Calculated properties

Ge3Si8C in Cm, uniaxial strain ε = -4.5% along [100]
functional: GFN1-xTB (tight binding)
mean atomic volume: 21 Å3/atom

ordered Sc0.5Al0.5N in Cm, uniaxial strain ε = -1.5% along [001]
functional: DFT-r2SCAN
computed lowest direct bandgap: 2.773 eV

Ga4As3P in P-43m
functional: DFT-PBE
direction-averaged hole mass mh (harmonic mean): 0.080 m_0

monoclinic GaAlO3 in C2/m, +1.5% biaxial strain in the (001) plane, other dimensions held
functional: DFT-PBEsol
computed energy band gap: 3.1 eV
experimental value: GaAlO3 (alloy, R-3c): band gap 6.45 eV (film, XPS energy-loss onset)

IrCoSi4 in R-3m
functional: MACE-MPA-0 (machine-learned potential)
remark: without LO-TO splitting
maximum zone-center phonon frequency (no LO-TO splitting): 356 cm-1

HfNbSi2C4 in P3m1, uniaxial strain ε = -0.75% along [0001]
functional: optB88-vdW
mean atomic volume: 13 Å3/atom

cubic PbTiO3 in Pm-3m
functional: DFT-PBE
remark: without LO-TO splitting
maximum zone-center phonon frequency (no LO-TO splitting): 464 cm-1
experimental value: PbTiO3 (tetragonal, P4mm): highest zone-centre phonon 794 cm⁻¹ (single crystal, A1(LO3) mode, Raman)

Pt4VSi3 in Pm
functional: DFT-PBEsol
net magnetic moment μ: 0.2 μB per atom

Al2O3 in R3m, +2.4% uniaxial strain along [0001], other dimensions held
functional: PBE+D4
direction-averaged hole mass mh (harmonic mean): 0.769 m_0
energy relative to the unstrained structure: 6.212 meV/atom
σ (uniaxial, tension positive): 8.868 GPa

GeSiCSn in Pmn21, uniaxial strain ε = +1.5% along [100]
functional: DFT-PBEsol
cell length a: 3.146 Å
b-axis length: 8.596 Å
cell parameter along the c axis: 5.002 Å
calculated density: 5.681 g cm⁻³
⟨dNN⟩: 2.140 Å
shortest Si nearest-neighbour distance: 1.862 Å

aluminum nitride, uniaxial strain ε = -2.4% along [11-20]
functional: GW (G₀W₀@PBE)
computed lowest direct bandgap: 5.963 eV
experimental value: unstrained AlN (2H, P63mc): band gap 6.2 eV (300 K)

CdI2, sheet, +1.5% biaxial strain in its plane
functional: DFT-PBEsol
E_vac − E_CBM: 3.9 eV

Sn3Se4Te2 in P-3m1, -1% biaxial strain in the (0001) plane
functional: PBEsol+D3(BJ)
remark: doubtful: the k-mesh, or the interpolation on it, may be too coarse
near-Fermi-level density of states (DOS, window half-width ≈ 0.2 eV): 0.285 states/eV per atom

VNiSi in Pnma
functional: DFT-PBE
mean atomic volume: 12 Å3/atom

SiGeP2O in P21
functional: HSE06@PBE
computed energy band gap: 2.0 eV

Ni2GeNb in Pmmn
functional: DFT-PBEsol
ΔEf: -0.3 eV/atom

Fe7PdB4 in Amm2, at 2.5 gigapascals
functional: DFT-PBE
mean atomic volume: 9 Å3/atom

ordered Mg0.75Zn0.25O in R-3m, -2% equibiaxial strain in (0001)
functional: SevenNet-0+D3(BJ) (machine-learned potential)
energy relative to the unstrained structure: 8.179 meV/atom
average in-plane stress (σxx + σyy)/2 (tensile > 0): -7.246 GPa

Ir2PtRuSi4 in Pm
functional: DFT (LDA)
remark: doubtful: it includes the strain energy of another functional's geometry
ΔEf: -0.7 eV/atom

ordered Sc0.25In0.375Al0.375N in Cmm2
functional: DFT-HSE06
computed lowest direct bandgap: 2.628 eV

ZrSnP2Cl2, atomically thin sheet, same cell size and shape as ZrTiP2Cl2
functional: DFT-PBEsol
computed energy band gap: 0.0 eV

Ta2NbN3 in P-6, +2% (10-10) biaxial strain, out-of-plane dimension fixed
functional: DFT-PBE
remark: doubtful: the average over energy may be far from the value at the Fermi level itself, and can even change the other way
near-Fermi-level density of states (DOS, window half-width ≈ 0.2 eV): 0.118 states/eV per atom

manganese orthotellurate in R-3
functional: mBJ
remark: not the ground state
largest single-site spin moment (m_max): 4.548 Bohr magnetons

CuAgInSn in P3m1
functional: DFT-r2SCAN
computed energy band gap: 0.0 eV